L10 MnPd (P4/mmm) (-2.25% axial strain in the [110] direction) was studied in LDA (VWN), where its magnetization M equals 0.00 μB per atom.
orthorhombic In2Al2NP3 (Pmm2) (+3% axial strain in the [010] direction) was studied in WC, where its theoretical min. direct gap equals 0.196 eV.
Within PBEsol+DMFT, dhcp palladium (P6_3/mmc) is found to have a long-time d-shell moment in the paramagnet (maximum over sites) of 0.141 μB, a maximum instantaneous local moment of a d shell of 0.741 μB and an effective mass enhancement of 1.301.
AlSb (F-43m) (-3.6% biaxial strain in the (001) plane) was studied in PET-MAD-S 1.6 (machine-learned potential), where its elastic strain energy equals 18.79 meV per atom and its mean in-plane stress (negative in compression) equals -2.978 GPa.
Within PBEsol, tetragonal AgIn (I4_1/amd) is found to have a theoretical bandgap of 0.00 eV.
orthorhombic ZnPt2In (Pmm2) ((010) in-plane biaxial strain of +1%) was studied in r2SCAN, where its volume equals 16.2 Å^3/atom.
Within rVV10, ZrPtS3Te (P3m1) (+1% biaxial strain in the (0001) plane) (remark: without LO-TO splitting) is found to have a maximum zone-center phonon frequency (no LO-TO splitting) of 295 cm-1.
Within SevenNet-l3i5 (machine-learned potential), tetragonal Cs2KOBr (P4/mmm) is found to have a Hill-averaged shear modulus GH of 7.34 GPa, a Young's modulus E in the Hill approximation of 19.09 GPa, an elastic stiffness c11 of 28.95 GPa, an elastic stiffness c12 of 8.33 GPa, an elastic stiffness c13 of 8.82 GPa and an elastic stiffness c33 of 35.11 GPa.
Within vdW-DF3-opt1, hexagonal ScAgGa (P-6m2) is found to have a volume of 17.9 Å^3/atom.
Within r2SCAN, Ca2ZnF6 (P-3m1) is found to have a theoretical min. direct gap of 6.274 eV.
Within PBEsol, monoclinic Ba2BiSbO6 is found to have a volume of 15.5 Å^3/atom. In experiments on Ba2BiSbO6 (C2/m), the volume is 15.54 Å³/atom (diffraction).
Within HSE06, rhombohedral ordered In0.6Al0.4P0.6As0.4 (R3m) (at 1.5 GPa) is found to have a volume of 24.1 Å^3/atom.
Within r2SCAN, tetragonal Rb2HfFBr5 (I4mm) (remark: doubtful) is found to have a CBM effective mass of 1.56 m_e.
rhombohedral ordered Ga0.375Al0.625P (R3m) was studied in PBEsol, where its E_form equals -0.51 eV atom⁻¹.
orthorhombic PtTe5 (Cmmm) (at 3 GPa) was studied in optB88-vdW, where its lowest optical phonon frequency at Γ (imaginary shown as negative) equals 19.06 cm-1.
Within r2SCAN, triclinic RbCdYBr5Cl (P1) (+2% axial strain in the [001] direction) is found to have an elastic strain energy of 0.307 meV per atom and a σ_uniaxial (tensile > 0) of 0.135 GPa.